Crystal; Symmetry; Case; Method; Remark; Result; experiment
FeTaO4; P2/c, No. 13; -; r2SCAN+U+rVV10; -; "shear elastic modulus 90 GPa; E 237 GPa"; -
CaCo2O4; P4122; -; r²SCAN; the magnetic order is undecided; magnetization M 0.00 μB per atom; -
AlSbO4; P-42_1m, No. 113; -; HSE; -; theoretical bandgap energy 3.66 eV; -
CaMnFeNbN4; P-421m; -; r²SCAN; -; enthalpy of formation -0.85 eV/atom; -
ScB; R-3m, No. 166; -; GGA-PBEsol; -; magnetization M 0.00 μB per atom; -
Nb2Cr2Mn2Ga3C3; C2/c, No. 15; -; r²SCAN; -; incompressibility 142 GPa; -
Li2Ni2Mo3O12; C2/c, No. 15; -; r2SCAN+U; -; stabilization energy of the best altermagnetic state over the best non-altermagnetic state -0.7 meV per magnetic atom; -
Ni8ZnSi2; Immm, No. 71; -; PBEsol+DMFT at 600 K with a fixed double counting, paramagnetic; -; "DMFT gap in the paramagnetic phase 0.0 eV; correlation-induced mass enhancement calculated with DMFT 1.44; Sommerfeld parameter γ per f.u. in dynamical mean-field theory (DMFT) 17.3 mJ/(mol K²); largest instantaneous local magnetic moment along one axis from DMFT 0.99 μB; largest long-lived local moment along one axis in paramagnetic DMFT 0.11 μB"; -
SrAs2O6; P-31m, No. 162; (10-11)-oriented surface; r2SCAN+rVV10; -; IP 7.17 eV; -
Y6CrGe; Amm2, No. 38; -; r²SCAN; -; enthalpy of formation -0.24 eV/atom; -
LiNb2O5; Cmcm; -; r²SCAN; -; incompressibility 133 GPa; -
NbGe3; P-1, No. 2; -; r²SCAN; -; magnetization M 0.00 μB per atom; -
In2C; P-3m1; -; r²SCAN; -; average volume per atom 17.8 A^3/atom; -
CaPm2TlN; P4/mmm; -; r2SCAN+rVV10; -; "D_calc 7.62 g/cm³; decomposition energy ΔEd (compound minus competing phases) -8 meV atom⁻¹; N(EF) 0.17 per eV per atom"; -
Cu2Hg2SnO5; P1; -; r2SCAN+rVV10; -; enthalpy of formation -0.93 eV/atom; -
CoRh3O6; R3, No. 146; -; r²SCAN; -; "shear elastic modulus 123 GPa; E 318 GPa"; -
FeO; Immm, No. 71; -; r2SCAN+U; the magnetic order is undecided; "highest magnetic moment on any atom 3.45 μB; saturation magnetization 0.00 T"; FeO (Fm-3m): ordered moment 4.03 μB (for Fe, for the composition Fe₀.₉₉O, at 8 K, by neutron diffraction, on a powder)
TeO2F2; I4_1md, No. 109; -; r²SCAN; -; incompressibility 81 GPa; -
Ta3W; P4/mmm; (112) surface; r²SCAN; -; surface energy per unit area 2.98 J/m2; -
BaGeAs2; I-42d, No. 122; -; r²SCAN; -; "D_calc 5.24 g/cm³; decomposition energy ΔEd (compound minus competing phases) 42 meV atom⁻¹; E_coh per atom 3.63 eV/atom"; -
nickeline (NiAs); -; (11-20)-oriented surface, NSP calculation; r²SCAN; -; surface energy per unit area 0.84 J/m2; -
BaCoN; Pnma, No. 62; -; r²SCAN; -; "shear elastic modulus 23 GPa; E 60 GPa"; -
Na3MoN3; Cc, No. 9; -; r²SCAN; -; average volume per atom 15.4 A^3/atom; -
Pd3Ge2O5; P321, No. 150; -; r²SCAN; -; average volume per atom 17.9 A^3/atom; -
Ti7Mn8Sn5; Cmcm; -; r²SCAN; -; magnetization M 0.11 μB per atom; -
Ba2YTaO6; I4/m, No. 87; -; r²SCAN; -; theoretical bandgap energy 4.09 eV; Ba2YTaO6 (Fm-3m): band gap 4.6 eV (powder, diffuse reflectance)
trirutile-type Li2TiF6; -; -; GW (G₀W₀@r2SCAN); -; theoretical bandgap energy 9.03 eV; -
Y3AlSb4; R3m, No. 160; -; r2SCAN+rVV10; -; magnetization M 0.00 μB per atom; -
NbZn; P4/nmm, No. 129; -; the learned potential PET-MAD, at its own relaxed structure and not DFT's; -; "volume after relaxation with a machine learning potential 16.69 A^3/atom; ML-potential energy of formation for structures optimised with the same potential 0.035 eV/atom; MLIP energy above competing phases (MLIP-relaxed structures) 236 meV atom⁻¹"; -
Ag2ZnPtS4; C2/m, No. 12; -; r2SCAN+rVV10; -; enthalpy of formation -0.39 eV/atom; -
MgV3O4; Pm-3m, No. 221; -; r2SCAN+U; -; incompressibility 180 GPa; -
ZnMoN2; R3m, No. 160; -; r2SCAN, under hydrostatic pressure; -; B (hydrostatic compression) 259 GPa; -